At the SevenNet-l3i5 (machine-learned potential) level, Sr₂CdReO₆ (Fm3̄m, cubic) shows a volume of 14.4 Å³ per atom.

At the r2SCAN+rVV10 level, Sb2Se3 (Pnma) (-1.5% uniaxial strain along [001]) shows a calculated band gap of 0.88 eV. When unstrained Sb2Se3 (orthorhombic, Pnma) is measured, the band gap is 1.2 eV (0 K, approximate).

At the MACE-MPA-0+D3(BJ) (machine-learned potential) level, cinnabar-type HgO shows a formation energy of -0.46 eV per atom. In experiments on HgO (P3221), the formation enthalpy is -89.54 kJ/mol, or -0.464 eV/atom (red hexagonal).

At the LDA level, LiCoOSe (R3m, rhombohedral) (6 GPa) (remark: doubtful) shows a hole mass (harmonic mean over directions) of 2.990 m_e.

At the HSE06@PBE level, YTaO₄ (P4̄m2, tetragonal) shows a calculated band gap of 4.38 eV. In experiments on YTaO4 (P2/c), the optical gap is 5.1 eV (at an unstated temperature, from absorption and luminescence, on a powder).

According to SevenNet-0 (machine-learned potential), Ti2V2Mn2FeCo (P4mm) (-2% uniaxial strain along [001]) has an energy relative to the unstrained cell of 3.005 meV/atom and a uniaxial stress, positive in tension of -3.976 GPa.

According to r2SCAN, CsHgAs₃O₆ (R3, rhombohedral) has a formation energy of -1.24 eV per atom.

At the PBE+D3(BJ) level, SrAg2Ga (R-3m) shows a volume of 23.6 Å³ per atom.

At the HSE06 level, Ni-diopside (CaNiSi₂O₆) (under uniaxial strain of +2% in the [001] direction) shows a calculated band gap of 5.73 eV.

According to GW (G0W0@PBE), RbO3Br (R3m) has a calculated smallest direct gap of 6.764 eV.

According to optB86b-vdW, BaAl2HfO6 (I-42m) has a hole mass (harmonic mean over directions) of 0.992 m_e.

At the r2SCAN level, NaCl-type ScBi shows a density of states within about 0.2 eV of the Fermi level of 0.154 states/eV per atom and a mean Fermi velocity of 6.230 10⁵ m/s.

At the PBEsol level, westerveldite (FeAs) (under biaxial strain of -0.75% in the (100) plane) shows a volume of 12.8 Å³ per atom. Experimentally, unstrained FeAs (Pnma) has a volume of 13.81 Å³/atom (diffraction).

According to r2SCAN, ZnO (P4₂/mnm, tetragonal) (under biaxial strain of +1% in the (001) plane) has a calculated smallest direct gap of 1.161 eV. As measured, unstrained ZnO (P63mc) has a band gap of 3.35 eV (300 K).

According to r2SCAN, ScLuTa₂O₈ (P2, monoclinic) has a calculated smallest direct gap of 4.577 eV.

At the PET-OMat-S (machine-learned potential) level, Ga₅YN₆ (Cm, monoclinic) shows a shear modulus (Hill average) of 70.57 GPa, a Young's modulus (Hill average) of 182.5 GPa, a Poisson's ratio (Hill average) of 0.293, a longitudinal speed of sound in a polycrystal of 6.538 km/s, a transverse speed of sound in a polycrystal of 3.536 km/s and an elastic Debye temperature of 502.4 K.